Simulation summary

formula; space group; system; theory; volume [Å³ per atom]; experiment
zinc-blende GaSb; F-43m; -; MACE-MPA-0+D3(BJ) (machine-learned potential); 28.7; -
Al1 In1 O3; R32; -; DFT (PBE); 10.9; -
Sr2TiNbO6; I4/m; +1% uniaxial strain along [100]; DFT (PBEsol); 12.4; -
Rh5B4; P63/mmc; -1.5% uniaxial strain along [11-20]; DFT (r2SCAN); 10.8; unstrained Rh5B4 (P63/mmc): volume 10.72 Å³/atom (diffraction)
ordered Ga0.8Al0.2Sb; I-4; -; MACE-MPA-0 (machine-learned potential); 29.8; -
NiAs-type PtBi; P63/mmc; -; DFT (PBEsol); 22.6; volume 22.13 Å³/atom (diffraction)
Co5Cu; P-6m2; -; MEAM (force field); 11.2; -
Al1 N2 W1; P3m1; -; rSCAN; 11.0; -
cuprite Cu2O; -; -; PET-MAD-S 1.6 (machine-learned potential); 12.7; volume 12.96 Å³/atom (diffraction)
Hf1 O8 V3; Pm; -; SevenNet-l3i5 (machine-learned potential); 17.8; -
Al1 As1 Ni2; Pmc2_1; -; AM05; 13.0; -
HfZrTa2W2; Pmma; -; DFT (PBEsol); 18.7; -